First-principles data

Crystal, Space group, System, Functional, Volume [Å^3/atom], expt.
RePbO₃, "Pm3̄m, No. 221", -, r2SCAN, 13, -
CuBTe2, I-42d, -, r2SCANh, 22, -
NiLaGe₃, "I4mm, No. 107", -, r2SCAN, 19, -
lithium indium diselenide, "C222, No. 21", spin-restricted, r2SCAN, 26, -
pretulite (scandium phosphate), -, -, PBE, 11, volume 10.43 Å³/atom (diffraction)
K3SrTlSn3, Cc, -, r2SCAN, 38, -
Sn₂Ni₄Sr, "I4/mcm, No. 140", -, r2SCAN, 17, -
SnInBa, "P6₃/mmc, No. 194", -, r2SCAN, 35, -
Nb₂Ti₂As₃, "I2₁3, No. 199", -, r2SCAN, 17, -
Ta3VO6, P1, -, PBE, 13, -
HfSr₂GeO₆, "P4/mbm, No. 127", -, r2SCAN+rVV10, 12, -
Eu₂HBO₃, "C2/m, No. 12", -, r2SCAN+rVV10, 13, -